At the LDA+SOC level, TaNi2Ga (Fm-3m, No. 225) (fixed HfNi2Ga cell) shows a calculated band gap of 0.0 eV.

According to HSE03, Ta3B4 (Immm) has a calculated band gap of 0.0 eV.

At the r²SCAN+SOC level, Ga2Al3As3Sb2 (Imm2, No. 44) (ε_biax = +3% in the (001) plane, all other strains zero) shows a calculated band gap of 0.7 eV.

At the revM11 level, BeCd2Se3 (P3m1, No. 156) shows a calculated band gap of 6.3 eV.

According to r2SCAN, BeZn4Se2Te3 (Cm) has a calculated band gap of 1.7 eV.

At the HSE06+D3(BJ) level, AuSbS3 (Cmc21, No. 36) shows a calculated band gap of 0.8 eV.

At the DD-RSH-CAM level, ZrSnPtS6 (P3m1, No. 156) (strained +0.75% in shear between [11-20] and [1-100]) shows a calculated band gap of 1.3 eV.

At the HSE06 level, BeHg3Se2Te2 (Pmm2) shows a calculated band gap of 0.3 eV.

According to PBEsol, InGa3Sb3As (Cm, No. 8) has a calculated band gap of 0.0 eV.

At the PBEsol level, ottemannite (Sn2S3) (Pnma) (+1.5% uniaxial strain along [010], other dimensions held) shows a calculated band gap of 0.4 eV. When unstrained Sn2S3 (Pnma) is measured, the band gap is 1.09 eV.

At the r2SCAN level, CoNi3Pt2 (P3m1, No. 156) shows a calculated band gap of 0.0 eV.

At the HSE03 level, Sc6As3TeSe2 (C2/m, No. 12) shows a calculated band gap of 0.0 eV.

At the PBEsol+DMFT level, LaRuAs2 (R-3m) shows a calculated band gap of 0.0 eV.

According to r2SCAN, Ga4P3Sb (P3m1, No. 156) has a calculated band gap of 0.0 eV.

According to r²SCAN0, ScBiSe3 (P21/m, No. 11) has a calculated band gap of 2.3 eV.

At the revTPSS level, MgCu2GeTeSe3 (Cm, No. 8) shows a calculated band gap of 0.2 eV.

According to HSE06, KRb3Pt2H4 (P-4m2, No. 115) has a calculated band gap of 2.8 eV.

At the PBEsol level, MnNi3S4 (P-43m, No. 215) (-2.25% (110) biaxial strain) shows a calculated band gap of 0.0 eV.

At the WC level, hcp Ag (P63/mmc) (+1.5% shear strain between [11-20] and [0001]) shows a calculated band gap of 0.0 eV. Experiment gives unstrained Ag (Fm-3m) a band gap of 0 eV (a metal, no gap).

At the PBEsol level, Mg7ZnGe4 (P-43m, No. 215) shows a calculated band gap of 0.0 eV.

At the HSE06+D3(BJ) level, AlInO2Cl2 (Pmm2) shows a calculated band gap of 5.0 eV.

According to vdW-DF3-opt2, Ag2GaBTe3Se (P1) has a calculated band gap of 0.7 eV.

At the r²SCAN+SOC level, V3Cr2W7 (Immm) (+2.4% biaxial strain in the (100) plane) shows a calculated band gap of 0.0 eV.

According to HSE06, SnGeSeTe (P21/m, No. 11) (uniaxial strain ∥ [010]: +2%, transverse dimensions constant) (remark: doubtful: the step to a band edge, which was taken from another method's bands, may not hold here) has a calculated band gap of 0.8 eV.

According to HSEsol, CoPS4 (C2/m, No. 12) has a calculated band gap of 1.3 eV.

According to HSE06, Co4N (Pm-3m, No. 221) has a calculated band gap of 0.0 eV.

According to HSE06, AgZn3InS5 (P1, No. 1) (at a pressure of 3 GPa) has a calculated band gap of 2.6 eV.

According to HSE06, Ca2BiSbO6 (R-3) has a calculated band gap of 3.8 eV.

According to TASK, ZrTe2S6 (C2/m, No. 12) (-2% (001) biaxial strain) has a calculated band gap of 1.4 eV.

At the LDA level, MgZnHgO3 (P2/m, No. 10) shows a calculated band gap of 1.0 eV.

According to r²SCAN+rVV10, Hg2PCl2 (C2/m, No. 12) has a calculated band gap of 1.9 eV.

According to r2SCAN, In3AlP3As (Amm2, No. 38) (+2.4% (010) biaxial strain) has a calculated band gap of 1.0 eV.